Computed values

Calculations on ordered Sc0.5Al0.5N in Cm, no. 8 with GGA-PBE yield a highest zone-centre vibration of the computed cell of 708.4 cm⁻¹.

Calculations on the ordered CuTe0.5Se0.5(11-20) surface in P-6m2, no. 187 (6.1 Å thin film) with GGA-PBE yield a density of states within about 0.2 eV of the Fermi level of 0.592 states/eV per atom.

Calculations on WMoSi4 in C2/m with DFT-LDA yield a lattice constant a of 8.421 Å, a lattice constant b of 3.187 Å, a lattice constant c of 6.374 Å, a density of 8.224 g/cm³, a mean distance to the nearest neighbour of 2.580 Å and a β of the conventional cell of 112.2 °.

With r²SCAN, we obtain for zinc-blende Si0.5Ge0.5 in F-43m, no. 216 a highest zone-centre vibration of the computed cell of 418.2 cm⁻¹.

Calculations on a neutral Sb vacancy in SbAs4 in C2/m (30-atom cell, Sb-rich) with MACE-MPA-0 (machine-learned potential) (remark: doubtful: it relaxed to a cell whose proportions differ from the given one's by over 8%) yield a formation energy of 0.7 eV.

With GGA-PBEsol, we obtain for cobalt-site ruthenium (next to 4 Co, 4 Mo and 4 Rh) in Co3MoRh3Ti in P4mm, no. 99 (1-in-12 replacement) a lattice constant a of 3.698 Å, a lattice constant c of 7.356 Å, a mean distance from the doped site to its 12 nearest neighbours of 2.606 Å and a change in volume per atom of 0.952 %.

Calculations on the (111) surface of Co3Mn in Pm-3m (5.9 Å film) with GGA-PBEsol (remark: doubtful) yield a mean distance to the nearest neighbour of 2.372 Å, a distance between the film's outermost nuclei of 3.878 Å and a shortest distance between two atoms of 2.362 Å.

Calculations on rock-salt AgCl with GGA-PBE yield a bulk modulus of 42 GPa. Measurements on it find a bulk modulus of 44 GPa.

Calculations on Co2CrO6Pd3 in C2/m, no. 12 with r²SCAN (remark: doubtful: it includes the strain energy of another functional's geometry) yield a formation energy of -1.3 eV/atom.

Calculations on the ordered Sn0.5Ge0.5O2(100) surface in Cmmm, no. 65 (9.7 Å thin film) with GGA-PBEsol yield an ionization energy of 7.8 eV.

Calculations on ordered ZnSe0.5Te0.5 in R3m, no. 160 with GGA-PBEsol yield a volume of 25 Å³/atom.

With GGA-PBE, we obtain for a neutral In vacancy (next to 1 In and 3 S) in a sheet of In2SeS (36-atom cell) a computed widest gap near the Fermi level of 1.258 eV and a computed gap between filled and empty levels of 0.000 eV.

With rev-vdW-DF2, we obtain for the loellingite As2Fe(100) surface (15.8 Å thin film) (remark: doubtful) a computed band gap of 0.0 eV. When bulk As2Fe (Pnnm) is measured, the band gap is 0.22 eV (298 K).

Calculations on Pb6S5Se in C2/m with GGA-PBEsol yield a computed band gap of 0.1 eV.

With SevenNet-0+D3(BJ) (machine-learned potential), we obtain for Br3ClHf2N4Ti2 in Pm, no. 6 a formation energy of -1.7 eV/atom.

Calculations on Sn4As3 in R-3m with GGA-PBEsol yield a density of states within about 0.4 eV of the Fermi level of 0.345 states/eV per atom.

Calculations on AsIn2N in P4/mmm, no. 123 with TPSS (remark: doubtful) yield a density of states within about 0.4 eV of the Fermi level of 0.361 states/eV per atom.

With r²SCAN, we obtain for a neutral W vacancy (next to 4 Mo and 4 W) in W4Mo3 in I4/mmm (35-atom cell) a density of states within about 0.4 eV of the Fermi level of 0.518 states/eV per atom.

Calculations on titanium-site niobium (site 2 of 3) in C2SiTi in P3m1, no. 156 (1-in-12 replacement) with GGA-PBE (remark: doubtful: it includes the strain energy of another functional's geometry) yield a substitution energy of 0.8 eV.

With r²SCAN, we obtain for a neutral Nb vacancy (3-fold site) in Nb3AlC2 in P63/mmc (48-atom cell) a density of states within about 0.4 eV of the Fermi level of 0.284 states/eV per atom.

With r²SCAN, we obtain for the alpha-quartz O2Si(0001) surface (9.1 Å thin film) an electron affinity of 4.3 eV. In the lab, O2Si (phase not stated) shows an electron affinity of 0.9 eV.

With PBE0@PBE, we obtain for the CuPt-ordered GaP0.5As0.5(11-20) surface (3.9 Å thin film) an electron affinity of 3.1 eV.

Calculations on a (110)-oriented film of LiPd2Sn (thickness ≈ 9 Å, Hf substituted for the outermost Sn) with GGA-PBE yield a mean distance to the nearest neighbour of 2.668 Å, a height between the outermost atoms of 7.192 Å and a distance from a replaced site to the nearest atom of the rest of the film of 2.625 Å.

With rev-vdW-DF2, we obtain for the GaSb(110) surface (8.8 Å thin film) an ionization energy of 4.6 eV. In experiments on it, the ionisation energy is 4.91 eV ((110) face).

With GGA-PBEsol, we obtain for a neutral Cu vacancy in ZrCuSi2 in P4/nmm (32-atom cell) a density of states within about 0.4 eV of the Fermi level of 0.388 states/eV per atom.

With r²SCAN, we obtain for the Nb2Se3(010) surface in P21/m, no. 11 (6.9 Å thin film) (remark: doubtful: it includes the strain energy of another functional's geometry) a surface energy of 0.8 J/m2.

With DFT-LDA, we obtain for InGaPAs in R3m a formation energy of -0.2 eV/atom.

Calculations on the ordered PbSe0.2Te0.8(110) surface in I4/mmm, no. 139 (12.8 Å thin film) with GGA-PBEsol yield an electron affinity of 3.7 eV.

Calculations on ordered Sc0.5In0.5N in P3m1, no. 156 with GGA-PBE (remark: doubtful: it includes the strain energy of another functional's geometry) yield a formation energy of -0.8 eV/atom.

With PBE+D3(BJ), we obtain for Mn2SbTe5V in P3m1, no. 156 a computed band gap of 0.0 eV.

With revPBE+D3(BJ), we obtain for alpha-OSn a density of states within about 0.2 eV of the Fermi level of 0.040 states/eV per atom.

Calculations on the CoMn(110) surface in Pm-3m, no. 221 (4.0 Å thin film) with GGA-PBE yield a net magnetic moment of 1.9 μB/atom.